First-principles data

At the DFT-r2SCAN level, As3 Ho4 Si2 in P-3m1 shows a shear modulus of 52 GPa and a Young's modulus of 129 GPa.
According to DFT-r2SCAN, Nb4 O1 in I4/mmm has an energy of formation of -0.83 eV/atom.
According to DFT-r2SCAN, interstitial Ag in Cd30 S11 Se21 Sn1 in Cm (remark: may include the filling of a band) has a binding energy of one added Ag atom of 0.22 eV.
At the r2SCAN+rVV10 level, Ga2 Ge2 Li2 S1 Se2 Si8 in P-3m1 shows a net moment of 0.00 μB/atom.
According to DFT-r2SCAN, N9 Sr1 Y2 Zr6 in C2/m has an energy of formation of -1.85 eV/atom.
According to DFT-r2SCAN, Au2 Si6 W3 in Immm has a density of 11.39 g/cm³, a cohesive energy of 5.44 eV/atom and a states at Fermi level of 0.267 per eV per atom.
According to r2SCAN+rVV10, interstitial Ag in Cd1 In10 Se6 Sn1 Te12 in P1 has a volume that one added Ag atom takes up of 28.1 Å³ and a change of the cell's net moment with one Ag atom added of 0.93 μB.
According to DFT-r2SCAN, the (112) surface of TaInAl2 in I4/mmm has a surface energy of 1.28 J/m2.
Experiment gives La2O3 (Ia-3) a volume of 18.62 Å³/atom (diffraction). According to DFT-HSE06, hexagonal La2O3 in P-3m1 has a volume of 16.3 Å³/atom.
According to r2SCAN+rVV10, Sc5ZrN4 in P2/m has a density of 4.36 g/cm³, an energy above competing phases of 39 meV/atom, a cohesive energy of 6.40 eV/atom and a states at Fermi level of 0.30 per eV per atom.
At the DFT-r2SCAN level, Ca1 Pd6 Sc1 in P4/mmm shows a net moment of 0.00 μB/atom.
According to HSEsol, Al5 C20 N4 P1 Si18 in Pm has a density of 3.28 g/cm³ and an energy above competing phases of 44 meV/atom.
According to r2SCAN+U, Cr1 O5 Sr3 in P4/ncc has a bulk modulus of 56 GPa.
At the DFT-r2SCAN level, Mn1 P2 in Pnnm shows an energy of formation of -0.40 eV/atom.
At the DFT-r2SCAN level, Au2 Be1 Mg3 Pt3 (21-30) in P-62m shows a surface energy of 1.35 J/m2.
According to DFT-r2SCAN, B5 Hf3 Hg1 in P-3m1 has a volume of 11.8 Å³/atom.
At the DFT-HSE06 level, ordered Hg0.25Zn0.75O in Pmn21 shows a theoretical least direct gap of 1.23 eV and a theoretical band gap with spin-orbit coupling of 1.22 eV.
At the DFT-r2SCAN level, ScMg7 in P-43m shows a net moment of 0.00 μB/atom.
At the DFT-PBEsol level, Be1 Ni2 V1 (11-21) in P63/mmc (ISPIN = 1) shows a work function of 4.73 eV.
According to G0W0@r2SCAN (with r2SCAN's spin-orbit coupling added), Al1 As1 In1 Sb1 in R3m has a theoretical least direct gap by G0W0 with spin-orbit coupling of 0.69 eV and a theoretical excess of the least direct gap over the band gap by G0W0 with spin-orbit coupling of 0.00 eV.
According to r2SCAN+rVV10, Ag2 Au4 Pt3 (201) in Cm has a surface energy of 1.62 J/m2.
At the DFT-r2SCAN level, the (130) surface of CsBaSr2Mg7Al9N16 in P1 (remark: may be polar) shows a surface energy of 1.40 J/m2.
According to DFT-HSE06, Sn4Se9 in P-3m1 has a theoretical band gap of 0.00 eV.
According to DFT-r2SCAN, B1 Ca1 O3 Sb1 Sr2 in P63/mmc has a shear modulus of 33 GPa and a Young's modulus of 83 GPa.